DFT results

* VHfTaSe₆ (P3m1): PBE+D3(BJ) density of states within about 0.2 eV of the Fermi energy 0.455 states/eV per atom, spin polarization P close to the Fermi level 33.99 %, largest local magnetic moment (spin contribution) 1.169 μ_B
* Bh CoPt (P-6m2): PBE magnetic moment 1.12 μ_B/atom [measured: CoPt (P4/mmm): saturation moment per atom = 1.2 μB (magnetization)]
* La₂LuAl₃O₉ (Cmmm): PBE volumetric mass density 7.017 g/cm^3, average nearest-neighbour interatomic distance 2.026 Å, cell parameter a 5.334 Å, lattice constant b 15.97 Å, unit cell dimension c 3.766 Å, mean bond length between the Lu site and its 12 nearest neighbours 2.625 Å
* wurtzite AlAs: PBE calculated band-gap energy 1.68 eV [measured: AlAs (cubic, F-43m): band gap = 2.16 eV (indirect)]